{"compound": "InAl2GaSe6", "system": "two-dimensional crystal", "method": "optB88-vdW", "remark": "doubtful", "ionization energy [eV]": 6.0}
{"compound": "MnCdZn2O4", "space_group": "#6", "method": "PBE", "E_f [eV per atom]": -1.3}
{"compound": "SiSn", "space_group": "#119", "system": "at 6 gigapascals", "method": "PBEsol", "a [angstrom]": 5.192, "lattice parameter c [angstrom]": 2.908, "theoretical density [g/cm^3]": 6.220, "average distance from each atom to its closest neighbor [angstrom]": 2.696, "shortest Sn–neighbor distance in the first coordination shell [angstrom]": 2.696, "maximum distance from Sn to its first-shell neighbors [angstrom]": 2.908}
{"compound": "Ag4Rh2HgSi", "space_group": "#160", "method": "PET-OMAD-S (machine-learned potential)", "C44 [GPa]": 20.60}
{"compound": "hexagonal gallium nitride", "system": "keeping the AlN lattice", "measured": "unstrained GaN (P63mc): highest zone-centre phonon = 692 cm⁻¹ (300 K, inelastic x-ray scattering)", "method": "PBE", "remark": "without LO-TO splitting", "highest-frequency Γ mode without LO–TO splitting [cm-1]": 747}
{"compound": "EuB2Se4", "space_group": "#148", "method": "PBE+U", "largest local spin magnetic moment μ_spin [μB]": 6.750}
{"compound": "TiVSi2", "space_group": "#166", "method": "PET-MAD-S 1.6 (machine-learned potential)", "Voigt–Reuss–Hill shear modulus [GPa]": 59.65, "E_VRH [GPa]": 154.7, "C11 [GPa]": 202.9, "C12 [GPa]": 68.26, "C13 [GPa]": 106.0, "C33 [GPa]": 173.4}
{"compound": "InSnTe2", "space_group": "#123", "system": "under biaxial strain of -1% in the (001) plane", "method": "r2SCAN", "remark": "doubtful", "electronic density of states near the Fermi level (within about 0.2 eV) [states/eV per atom]": 0.375}
{"compound": "YGaAlN3", "space_group": "#44", "method": "PBEsol", "direction-averaged hole mass mh (harmonic mean) [mₑ]": 0.407}
{"compound": "Hf3CN2", "space_group": "#164", "method": "optB88-vdW", "calculated bandgap energy [eV]": 0.0}
{"compound": "NbZr2S6", "space_group": "#164", "system": "at 3 gigapascals", "method": "rev-vdW-DF2", "electronic density of states near the Fermi level (within about 0.2 eV) [states/eV per atom]": 0.327}
{"compound": "TaNb4N5", "space_group": "R-3m", "method": "r2SCAN", "electronic density of states near the Fermi level (within about 0.2 eV) [states/eV per atom]": 0.460}
{"compound": "Na2TaNbO6", "space_group": "#146", "system": "+1% [0001] uniaxial strain, lateral dimensions fixed", "method": "PBE", "average distance from each atom to its closest neighbor [angstrom]": 2.026, "shortest O–neighbor distance in the first coordination shell [angstrom]": 1.913, "maximum distance from O to its first-shell neighbors [angstrom]": 2.108}
{"compound": "Mg2ZnSn2", "space_group": "#13", "method": "PET-OMAD-S (machine-learned potential)", "E_f [eV per atom]": 0.0}
{"compound": "Zn4Bi2S", "space_group": "#123", "method": "PBEsol", "electronic density of states near the Fermi level (within about 0.2 eV) [states/eV per atom]": 0.267}
{"compound": "BaSnZr2O6", "space_group": "#123", "method": "PBEsol", "calculated bandgap energy [eV]": 3.1}
{"compound": "SnPtS4", "space_group": "#164", "system": "under biaxial strain of +2% in the (0001) plane", "method": "GW (G0W0@PBE)", "calculated bandgap energy [eV]": 1.0}
{"compound": "HfLiGa", "space_group": "#187", "method": "PET-OMAD-S (machine-learned potential)", "E_f [eV per atom]": -0.2}
{"compound": "Pb3HgSe4", "space_group": "#166", "method": "GFN1-xTB (tight binding)", "C44 [GPa]": 73.16, "VRH Poisson's ratio": 0.300, "polycrystalline longitudinal sound velocity [km/s]": 3.888, "transverse elastic wave velocity in the polycrystal [km/s]": 2.079, "θD from the mean sound velocity [K]": 235.8}
{"compound": "PbGe3Se4", "space_group": "#8", "system": "under biaxial strain of +1% in the (010) plane", "method": "PBEsol", "V/N [Å^3/atom]": 24}
{"compound": "LaPd5", "space_group": "#191", "method": "LAK", "electronic density of states near the Fermi level (within about 0.2 eV) [states/eV per atom]": 0.818}
{"compound": "Sc2InGaN4", "space_group": "#139", "system": "under biaxial strain of +1.5% in the (001) plane", "method": "PBE", "V/N [Å^3/atom]": 12}
{"compound": "RbK2Mn2F7", "space_group": "#139", "system": "under biaxial strain of +1.5% in the (001) plane", "method": "vdW-DF", "remark": "not the ground state; doubtful", "direction-averaged hole mass mh (harmonic mean) [mₑ]": 7.369}
{"compound": "Ba3Ti2SnO9", "space_group": "#65", "system": "+1.2% strain applied along the [100] axis", "method": "SevenNet-0 (machine-learned potential)", "V/N [Å^3/atom]": 14}
{"compound": "CdHgH2F2", "space_group": "#65", "method": "PBEsol", "remark": "doubtful: it includes the strain energy of another functional's geometry", "E_f [eV per atom]": -0.7}
{"compound": "CdCo3O4", "space_group": "#156", "method": "PBE", "E_f [eV per atom]": -0.7}
{"compound": "CuBiTeCl2", "space_group": "#63", "method": "MS2", "electron effective mass m* [mₑ]": 0.37}
{"compound": "tungsten triselenide", "space_group": "#113", "method": "PBE", "E_f [eV per atom]": 0.0}
{"compound": "B2AsSb", "space_group": "#115", "method": "PBEsol", "remark": "without LO-TO splitting", "highest-frequency Γ mode without LO–TO splitting [cm-1]": 674}
{"compound": "ReMoO5", "space_group": "#9", "system": "under biaxial strain of -2% in the (100) plane", "method": "WC", "electronic density of states near the Fermi level (within about 0.4 eV) [states/eV per atom]": 0.363}
{"compound": "Ta3NbFe2C", "space_group": "#227", "method": "PBE", "a [angstrom]": 11.71}
{"compound": "hcp yttrium", "system": "under biaxial strain of +2.4% in the (0001) plane", "measured": "unstrained Y (α, P63/mmc): band gap = 0 eV (a metal, no gap)", "method": "r2SCAN", "calculated bandgap energy [eV]": 0.0}